Calculated properties

DFT-PBE predicts that Zr4Sc2GaTe2 (space group Amm2, no. 38) has a D(E) averaged from about 0.4 eV below to about 0.4 eV above EF of 0.532 states/eV per atom. vdW-DF-C09 gives a freestanding sheet of rhombohedral graphite (carbon) (space group R-3m, no. 166) (layer number N = 1) (remark: doubtful) a vacuum work function of 4.49 eV. In the lab, C (graphene, P63/mmc) shows a work function of 4.6 eV (monolayer). DFT-PBE predicts that the (11-20) surface of SnSi2Ge3 (space group P3m1) (4.1 Å film, hydrogen-capped) has an ionization potential of 5.01 eV. RPBE predicts that a (11-20)-oriented CuTaO3 surface (space group R-3c, no. 167) (10.3 Å slab) has an ionization potential of 5.47 eV. HSE06@PBE gives a (11-20)-oriented ordered Mg0.5Hg0.5Se surface (space group R3m, no. 160) (6.4 Å slab) an ionization potential of 6.18 eV. PW91 gives the neutral O vacancy (VO) (next to 1 O, 2 Si and 1 Sn) in ordered Sn0.25Ge0.25Si0.5O2 (space group Cmmm, no. 65) (calculated in a cell of 24 atoms) a theoretical largest eigenvalue gap in the neighborhood of the Fermi level of 2.297 eV and a theoretical E_LUMO − E_HOMO of 2.297 eV. DFT-PBE gives ordered AlAs0.25P0.75 (space group P-43m, no. 215) a static relative permittivity of 10.7. PET-OMat-S (machine-learned potential) gives a (100)-oriented Li2PbGeS4 surface (space group I-42m, no. 121) (16.2 Å slab) a surface formation energy of 0.34 J m-2. HSE06@PBE predicts that Cl-site Te (TeCl) in SiS2-type beryllium chloride (dopant: Te, 5%) has a theoretical largest eigenvalue gap in the neighborhood of the Fermi level of 3.862 eV, a theoretical E_LUMO − E_HOMO of 1.934 eV, a M_tot per cell of 1 μB and a maximum local spin moment of 0.374 μB. r2SCAN+rVV10 gives bilayer iridate Sr3Ir2O7 (space group Ccce, no. 68) (remark: doubtful) a D(E) averaged from about 0.4 eV below to about 0.4 eV above EF of 0.508 states/eV per atom. DFT-PBEsol predicts that Ru2PtAg (space group P3m1) has a D(E) averaged from about 0.4 eV below to about 0.4 eV above EF of 0.686 states/eV per atom. DFT-PBEsol gives Sr-site Ba (BaSr) in beta-strontium disilicide (space group I41/amd, no. 141) (1 in every 10 substituted) a substitution energy of 0.11 eV.